DFT results

Calculations on the (110) surface of TiRuRhZn (F-43m) (4.3 Å film) with r²SCAN yield an electronic DOS in a window of about ±0.2 eV centered on the Fermi energy of 0.876 states/eV per atom.

With DFT-LDA, we obtain for Zn2Zr3O(001) surface (P4_132, #213) (3.6 Å thin film) an electronic DOS in a window of about ±0.2 eV centered on the Fermi energy of 1.058 states/eV per atom.

With r²SCAN, we obtain for GaCuTi4N2(11-20) surface (P-6m2, #187) (4.4 Å thin film) an electronic DOS in a window of about ±0.2 eV centered on the Fermi energy of 0.801 states/eV per atom.

Calculations on WV3(110) surface (Fm-3m, #225) (10.6 Å thin film) with HISS yield an electronic DOS in a window of about ±0.2 eV centered on the Fermi energy of 0.886 states/eV per atom.

Calculations on a slab model of the (101) surface of ZnRh5 (approximately 10 Å thick, {331} in cubic notation, with cobalt replacing the outermost rhodium) with HSE yield an electronic DOS in a window of about ±0.2 eV centered on the Fermi energy of 0.555 states/eV per atom, an electron spin polarization in an energy window around E_F of -1.28 % and a maximum atom-resolved spin moment of 2.416 μ_B.

Calculations on a slab model of the (100) surface of MoW (thickness ~8 Å, Ta replacing the outermost Mo atoms) with r²SCAN yield an electronic DOS in a window of about ±0.2 eV centered on the Fermi energy of 0.728 states/eV per atom.

With GGA-PBEsol, we obtain for the (001) surface of MgRhIn2 (Cmcm) (12.6 Å film) an electronic DOS in a window of about ±0.2 eV centered on the Fermi energy of 0.542 states/eV per atom.

Calculations on a slab model of the (10-10) surface of Rh2Cr (thickness ~12 Å, Pt replacing the outermost Rh atoms) with r²SCAN yield an electronic DOS in a window of about ±0.2 eV centered on the Fermi energy of 0.997 states/eV per atom, an electron spin polarization in an energy window around E_F of 47.23 % and a maximum atom-resolved spin moment of 3.396 μ_B.

Calculations on Pd3Se(110) surface (Cmcm, #63) (13.6 Å thin film) with BLYP yield an electronic DOS in a window of about ±0.2 eV centered on the Fermi energy of 0.603 states/eV per atom.

Calculations on the (111) surface of Ti2Co6B (Fm-3m) (16.7 Å film) with r²SCAN (remark: doubtful) yield an electronic DOS in a window of about ±0.2 eV centered on the Fermi energy of 0.388 states/eV per atom, an electron spin polarization in an energy window around E_F of -57.28 % and a maximum atom-resolved spin moment of 1.301 μ_B.

Calculations on Ga2Y2Mg(100) surface (P4/mbm, #127) (14.6 Å thin film) with r²SCAN+rVV10 yield an electronic DOS in a window of about ±0.2 eV centered on the Fermi energy of 0.722 states/eV per atom.

Calculations on CuAg4La5(110) surface (P4/mmm, #123) (7.8 Å thin film) with HSE yield an electronic DOS in a window of about ±0.2 eV centered on the Fermi energy of 0.789 states/eV per atom.

With optB88-vdW, we obtain for HfZrSi2 (P4/mmm) an electronic DOS in a window of about ±0.2 eV centered on the Fermi energy of 0.243 states/eV per atom and a mean Fermi speed of 3.868 10⁵ m/s.

With r²SCAN+SOC, we obtain for ZnTa2Ti2(010) surface (Fmmm, #69) (8.7 Å thin film) an electronic DOS in a window of about ±0.2 eV centered on the Fermi energy of 1.245 states/eV per atom.

Calculations on Pd3Ti5(110) surface (P4/mmm, #123) (8.2 Å thin film) with GGA-PBEsol yield an electronic DOS in a window of about ±0.2 eV centered on the Fermi energy of 1.292 states/eV per atom.

With vdW-DF2, we obtain for L12 AlNi3 an electronic DOS in a window of about ±0.2 eV centered on the Fermi energy of 0.906 states/eV per atom, a mean Fermi speed of 2.431 10⁵ m/s, an electron spin polarization in an energy window around E_F of -35.14 % and a maximum atom-resolved spin moment of 0.232 μ_B. When it is measured, the ordered moment is 0.075 μB (cubic Cu3Au type (L1_2), for Ni, magnetisation).